Measurements on CdS (F-43m) find a highest zone-centre phonon of 246 cm⁻¹ (film, 4.1 nm, 100 K, in situ resonant Raman). We ran DFT (PBEsol) on cubic CdS [F-43m, No. 216] (remark: without LO-TO splitting) and found that its highest optical phonon frequency at Γ is 232 cm⁻¹.
We ran GW (G₀W₀@PBE) on O3-ScNaO2 (+2% (0001) biaxial strain) and found that its calculated energy gap is 6.47 eV.
When AlPtTi2 [P3m1, No. 156] is calculated with r2SCAN meta-GGA, the electronic DOS in a window of about ±0.2 eV centered on the Fermi energy is 0.703 states/eV per atom, the ⟨v_F⟩ is 2.711 10⁵ m/s, the directionally averaged bare plasma frequency is 3.629 eV, the basal-plane Drude plasma energy ħω_p is 4.273 eV, the c-axis unscreened plasma energy is 1.728 eV and the directionally averaged resistivity–mean free path product is 14.29 10⁻¹⁶ Ω m².
When CsCl-type CsBr [Pm-3m] is calculated with r2SCAN+D3(BJ), the atomic volume is 39.4 A^3/atom.
When AuKTe [P63/mmc, No. 194] is calculated with PET-OMAD-S (machine-learned potential) (remark: without LO-TO splitting), the highest optical phonon frequency at Γ is 133 cm⁻¹.
We ran PET-OMAD-S (machine-learned potential) on HfZrSi2O8 [I-4m2] and found that its atomic volume is 10.8 A^3/atom.
We ran PBE+D3 on cubic BAs (+1.2% (001) biaxial strain) and found that its hole effective mass (harmonic mean over directions) is 0.223 m_e, its elastic strain energy is 3.612 meV atom⁻¹ and its mean in-plane stress (negative in compression) is 3.481 GPa.
As measured, unstrained SiC (F-43m) has a volume of 10.35 Å³/atom (diffraction). We ran GFN1-xTB (tight binding) on 3C-SiC [F-43m] (+3% biaxial strain in the (110) plane) and found that its atomic volume is 11.8 A^3/atom.
When LiCa [Pm-3m, No. 221] is calculated with PET-MAD-S 1.6 (machine-learned potential), the modulus of rigidity (Hill average) is 10.19 GPa, the E_Hill is 25.35 GPa, the single-crystal elastic constant C11 is 26.28 GPa, the single-crystal elastic constant C12 is 11.60 GPa, the single-crystal elastic constant C44 is 12.70 GPa and the Voigt-Reuss-Hill Poisson ratio ν_VRH is 0.244.
Measurements on unstrained NbN (P63/mmc) find a volume of 10.55 Å³/atom (diffraction). We ran DFT (PBEsol) on delta′-NbN [P63/mmc] (-1.2% biaxial strain in the (0001) plane) and found that its atomic volume is 10.3 A^3/atom.
Experimentally, BP (F-43m) has a Poisson's ratio of 0.19. Experimentally, BP (sphalerite (L.T.), F-43m) has a microindentation hardness of 37 GPa. When wurtzite BP is calculated with DFT (PBEsol), the single-crystal elastic constant C13 is 28.21 GPa, the single-crystal elastic constant C33 is 464.6 GPa, the single-crystal elastic constant C44 is 133.7 GPa, the Voigt-Reuss-Hill Poisson ratio ν_VRH is 0.135, the empirical Vickers hardness estimate is 24.72 GPa and the polycrystalline longitudinal sound velocity is 11.37 km s⁻¹.
When TiWGe4 [P4/mmm] is calculated with DFT (PBEsol), the E_f is -0.23 eV atom⁻¹.
We ran WC on cubic SrF2 [Fm-3m] (+0.75% biaxial strain in the (110) plane) and found that its elastic strain energy is 0.662 meV atom⁻¹ and its mean in-plane stress (negative in compression) is 0.928 GPa.
As measured, unstrained AgMg (Pm-3m) has a volume of 18.16 Å³/atom (diffraction). When beta′-AgMg (+1.5% (001) biaxial strain) is calculated with EAM (force field), the atomic volume is 19.7 A^3/atom.
We ran DFT (PBE) on AlNiRhTi [P4mm, No. 99] and found that its E_f is -0.72 eV atom⁻¹.
When K3P [Fm-3m] is calculated with HSE06@PBE, the calculated minimum direct energy gap is 1.672 eV.
We ran DFT (PBEsol) on spinel In2ZnO4 [Fd-3m, No. 227] (remark: without LO-TO splitting) and found that its highest optical phonon frequency at Γ is 575 cm⁻¹.
When ordered Zn0.5Hg0.5Se0.5Te0.5 [R3m, No. 160] is calculated with Stillinger-Weber (force field), the atomic volume is 27.7 A^3/atom.
We ran DFT (PBE) on Na2HCl [P4/mmm, No. 123] and found that its electron effective mass is 0.44 m_e.
When rocksalt MgSe is calculated with r2SCAN+D3(BJ), the atomic volume is 20.0 A^3/atom.
We ran GW (G₀W₀@PBE) on BeCdSSe [P3m1] (-2.4% biaxial strain in the (0001) plane) and found that its calculated minimum direct energy gap is 1.659 eV.
When AlRu2Mo [P4/mmm, No. 123] is calculated with SevenNet-0 (machine-learned potential), the wavenumber of the lowest-lying optical phonon at the Brillouin zone centre (negative if imaginary) is 87.30 cm⁻¹.
Measurements on LiBr (Fm-3m) find a volume of 20.81 Å³/atom (diffraction). When NaCl-type LiBr is calculated with DFT (PBEsol), the atomic volume is 19.8 A^3/atom.
We ran DFT (PBEsol) on fergusonite NbLaO4 [C2/c, No. 15] and found that its Debye temperature from elastic wave velocities is 421.1 K.
When A15 GaNb3 (keeping the Nb3Sb lattice) is calculated with r2SCAN meta-GGA, the mean NN distance is 2.718 angstrom and the average Ga-site bond length (12 nearest neighbors) is 2.952 angstrom.
We ran DFT (PBEsol) on cubic TiH2 (-3% (001) biaxial strain) and found that its (ρλ)_ab is 14.50 10⁻¹⁶ Ω m², its c-axis resistivity scaling figure of merit (ρ_0λ) is 17.55 10⁻¹⁶ Ω m², its elastic strain energy is -1.370 meV atom⁻¹ and its mean in-plane stress (negative in compression) is -1.180 GPa.
We ran DFT (PBEsol) on hcp Re (+1.2% (0001) biaxial strain) (remark: without LO-TO splitting) and found that its highest optical phonon frequency at Γ is 111 cm⁻¹.
When WZrC2 [P-6m2, No. 187] is calculated with DFT (PBEsol), the atomic volume is 11.2 A^3/atom.
In experiments on CuLuS2 (Pnma), the volume is 20.06 Å³/atom (diffraction). We ran BLYP on CuLuS2 [P3m1, No. 156] and found that its atomic volume is 21.0 A^3/atom.
Experiment gives Pt (Fm-3m) at ambient pressure a volume of 15.08 Å³/atom (diffraction). We ran DFT (PBE) on fcc Pt (P = 6 GPa) and found that its atomic volume is 15.2 A^3/atom.
Measurements on unstrained BaS (phase not stated) find a smallest direct gap of 3.94 eV (2 K, at X). When BaS [Fm-3m, No. 225] (keeping the PbS lattice) is calculated with DFT-LDA, the calculated minimum direct energy gap is 1.280 eV.
We ran DFT (PBEsol) on TiSi2C3 [I-4m2, No. 119] (remark: doubtful) and found that its ε_s is 16.3.